{"formula": "CaAgBi2", "sg": "P4/nmm", "xc": "r²SCAN", "lowest optical phonon at the zone centre (negative if imaginary) [cm⁻¹]": 10.68}
{"formula": "Ni2CuSn", "sg": "Fm-3m", "case": "-3% biaxial strain in the (111) plane", "xc": "GGA-PBEsol", "volume [Å³ per atom]": 12.4, "experiment": "unstrained Ni2CuSn (Fm-3m): volume 13.05 Å³/atom (diffraction)"}
{"formula": "CuAlTe2", "sg": "Pm", "xc": "rev-vdW-DF2", "remark": "without LO-TO splitting", "highest zone-center phonon [cm⁻¹]": 338}
{"formula": "Hg5CdS3Se3", "sg": "P3m1", "xc": "GGA-PBEsol", "calculated band gap [eV]": 0.00}
{"formula": "SrCaZrVO6", "sg": "F-43m", "xc": "HSE", "magnetic moment [μB per atom]": 0.10}
{"formula": "ScIrCoB2", "sg": "I-4m2", "xc": "HSE", "bulk modulus [GPa]": 197}
{"formula": "C2H8NO2P", "sg": "P2_1/c", "xc": "HISS", "calculated band gap [eV]": 7.54}
{"formula": "MoPt2S6", "sg": "C2/m", "case": "cell parameters taken from MoPt2Se6", "xc": "HSE", "largest spin moment on one atom [μB]": 1.788}
{"formula": "Y2CuZn4Ga3", "sg": "P-4m2", "case": "-2% biaxial strain in the (100) plane", "xc": "r2SCAN+SOC", "volume [Å³ per atom]": 17.1}
{"formula": "La2FeCoO6", "sg": "R-3", "case": "-1.5% uniaxial deformation along [0001]", "xc": "BLYP", "largest spin moment on one atom [μB]": 3.540}
{"formula": "TbMnSb2", "sg": "P4/nmm", "case": "under biaxial strain of +1.2% in the (001) plane", "xc": "HSE", "calculated band gap [eV]": 0.00}
{"formula": "C16H6Cl2N4", "sg": "P2_1/c", "case": "at p = 4 GPa", "xc": "rVV10", "remark": "without LO-TO splitting", "highest zone-center phonon [cm⁻¹]": 3152}
{"formula": "beta-Y2Si2O7", "xc": "HSE", "volume [Å³ per atom]": 13.0, "experiment": "volume 12.92 Å³/atom (280 K, diffraction)"}
{"formula": "Mg2Gd3Cd", "sg": "Cmmm", "xc": "GGA-PBEsol", "density [g/cm³]": 6.618, "mean distance to the nearest neighbour [Å]": 3.228, "lattice constant a [Å]": 5.307, "lattice constant b [Å]": 15.93, "lattice constant c [Å]": 3.755, "mean distance from the Cd site to its 8 nearest neighbours [Å]": 3.227}
{"formula": "alpha-N", "sg": "Pa-3", "case": "-3.6% uniaxial strain along [110]", "xc": "TASK", "remark": "doubtful", "hole mass (harmonic mean over directions) [m_e]": 8.251}
{"formula": "Cu5Li4", "sg": "I4/mmm", "xc": "r²SCAN", "volume [Å³ per atom]": 12.5}